Calculated properties

According to SCAN, orthorhombic Pb₂ScTaO₆ (space group Pmm2) (using the Ba₂ScTaO₆ cell parameters) has a calculated minimum direct band gap of 3.085 eV.
According to DFT-PBE, ScYSi2O7 (space group C2) (on the lattice of ScInSi2O7) has a calculated minimum direct band gap of 5.068 eV.
At the DFT-HSE06 level, cubic perovskite PbTiO₃ (at p = 5 GPa) shows a calculated minimum direct band gap of 2.663 eV.
Experimentally, Sr2MgMoO6 (I4/m) has a band gap of 2.7 eV (powder, diffuse reflectance). According to HSEsol, tetragonal Sr₂MgMoO₆ (space group I4/m) has a calculated minimum direct band gap of 3.567 eV.
According to DFT (LDA), SnSi5Ge6 (space group Pm) (-1.6% uniaxial strain along [100]) has a calculated minimum direct band gap of 0.342 eV.
According to DFT (LDA), orthorhombic TiHfO₄ (space group Cmmm) (+1.6% (001) biaxial strain, out-of-plane dimension fixed) has a calculated minimum direct band gap of 2.147 eV.
As measured, unstrained BeSe (zincblende, F-43m) has a smallest direct gap of 5.5 eV (direct gap at zone centre). At the DFT-PBEsol level, zincblende BeSe (space group F4̄3m) (uniaxial ε_[111] = -3.6%, ε⊥ = 0) shows a calculated minimum direct band gap of 4.192 eV.
Experimentally, GaAl3N4 (alloy, P63mc) has a band gap of 5.2 eV (film, doped, 295 K, photoluminescence). At the PBE0@PBE level, monoclinic GaAl₃N₄ (space group Pm) (uniaxial strain ε = -3% along [100]) shows a calculated minimum direct band gap of 5.351 eV.
At the HSE06@PBE level, rhombohedral PbSiPAs (space group R3m) shows a calculated minimum direct band gap of 1.585 eV.
At the DFT-r2SCAN level, a free-standing 2D crystal of GeBi₂Te₄ shows a calculated minimum direct band gap of 0.746 eV.
At the revTPSS level, rhombohedral In₃GaS₆ (space group R3) (+3% (0001) biaxial strain, out-of-plane dimension fixed) shows a calculated minimum direct band gap of 0.361 eV.
At the DFT (LDA) level, trigonal MgCd₃Te₄ (space group P3m1) shows a calculated minimum direct band gap of 0.959 eV.
According to PBE0@PBE, a sheet of GaSBr (-0.5% biaxial strain in its plane) has a calculated minimum direct band gap of 3.171 eV.
Measurements on MgZn3Te4 (alloy, F-43m) find a band gap of 2.4 eV (UV-vis-NIR transmittance). According to DFT-PBEsol, monoclinic MgZn₃Te₄ (space group Cm) has a calculated minimum direct band gap of 1.281 eV.
According to HSE06@PBE, a free-standing 2D crystal of BiCl₃ (under an in-plane biaxial strain of +1.2%) has a calculated minimum direct band gap of 4.269 eV.
Experiment gives InAs (wurtzite, P63mc) a band gap of 0.48 eV (nanostructure, 10 K, polarized photocurrent spectroscopy). At the DFT-HSE06 level, wurtzite InAs (space group P6₃mc) (biaxial ε∥ = -1%, (0001) plane) shows a calculated minimum direct band gap of 0.530 eV.